Simulation summary

lanthanum silver silicide LaAg$_{2}$Si$_{2}$ [No. 139] by r²SCAN -> magnetic moment per atom 0.00 Bohr magnetons per atom
radium yttrium niobium oxide Ra$_{2}$YNbO$_{6}$ [No. 225] by G₀W₀@r2SCAN -> minimum direct band gap E$_{g}$ (G0W0 on r2SCAN) 4.88 eV, E$_{g}$,dir − E$_{g}$ (G0W0 on r2SCAN) 0.03 eV
K$_{3}$HS [No. 167] by r²SCAN -> calculated density 1.87 g/cm^3, decomposition energy ΔE$_{d}$ (compound minus competing phases) 51 meV atom⁻¹, cohesive energy 2.39 eV per atom
intermetallic Li$_{6}$Rh$_{7}$Al$_{16}$ [No. 225] by r²SCAN -> calculated density 4.44 g/cm^3, cohesive energy 4.34 eV per atom, N(E$_{F}$) 0.343 per eV per atom
lithium strontium phosphide Li$_{4}$SrP$_{2}$ [No. 166] by r²SCAN -> calculated density 2.36 g/cm^3, decomposition energy ΔE$_{d}$ (compound minus competing phases) -13 meV atom⁻¹, cohesive energy 3.09 eV per atom
BeCN$_{2}$ [No. 7] by r²SCAN -> hole effective mass in the heaviest direction 5.65 m_0, valence-band DOS effective mass 1.43 m_0, splitting between the top two valence bands at the VBM 0.96 eV, smallest separation ΔE$_{min}$ to the next band for near-edge hole states 0.90 eV
AlB2-type DyGa$_{2}$ by r²SCAN -> atomic volume 20.6 Å^3/atom [observed: volume = 20.70 Å³/atom (diffraction)]
nickel palladium arsenide NiPdAs [No. 189] by r²SCAN -> hyperbolic bandwidth 0.00 eV, chroma 2, lightness L* 77, a* (+ red, − green) 1, colour coordinate b* 2, smallest principal plasma frequency ħω_p 3.94 eV
Ti6Re [R-3] by r²SCAN -> calculated density 6.70 g/cm^3, decomposition energy ΔE$_{d}$ (compound minus competing phases) 66 meV atom⁻¹, cohesive energy 5.18 eV per atom, N(E$_{F}$) 1.13 per eV per atom
intermetallic NbV$_{2}$ [No. 227] by PBE -> magnetic moment per atom 0.00 Bohr magnetons per atom
half-Heusler MgCuSn by linear response in PBEsol -> λ$_{ep}$ 0.26
CsNaB2Se6 [P1] by DD-r2SCANH with spin-orbit coupling -> bandgap difference (lowest direct − fundamental, DD-r2SCANH) 0.00 eV
lithium tetrachlorogallate [No. 82], gap: HSE06, wavelength: 589, thickness: 500 by r2SCAN+rVV10 with independent particles and HSE06's gap, at long wavelengths -> independent-particle refractive index in the long-wavelength limit 1.67, long-wavelength birefringence in the independent-particle approximation 0.001
intermetallic BaZn$_{5}$ [No. 191] by r²SCAN -> planar-surface α$_{s}$ 32 %, LSPR quality factor −ε′/ε″ (λ = 250 nm) 1.23, reflectance (250 nm) 62 %, T$_{vis}$ (daylight, 10 nm thick film) 15 %, reflectivity difference ΔR between polarisations at λ = 250 nm 2 points, plasma frequency anisotropy ω$_{p}$,mid/ω$_{p}$,max along the principal axes 0.81
magnesium cadmium zinc phosphide MgCdZnP$_{2}$ [No. 10] by r²SCAN -> calculated density 4.61 g/cm^3, decomposition energy ΔE$_{d}$ (compound minus competing phases) 57 meV atom⁻¹, cohesive energy 2.58 eV per atom
Pd3ZnIn2 [P4/mmm] by r²SCAN -> planar-surface α$_{s}$ 27 %, LSPR quality factor −ε′/ε″ (λ = 633 nm) 1.92, reflectance (633 nm) 74 %, T$_{vis}$ (daylight, 10 nm thick film) 59 %, reflectivity difference ΔR between polarisations at λ = 633 nm 5 points, plasma frequency anisotropy ω$_{p}$,mid/ω$_{p}$,max along the principal axes 1